Computed values

Crystal  Space group  Method  Theoretical minimum vertical band gap [eV]  lab value
rock-salt potassium chloride  Fm-3m  GW (G0W0@LDA)  7.995  band gap 8.5 eV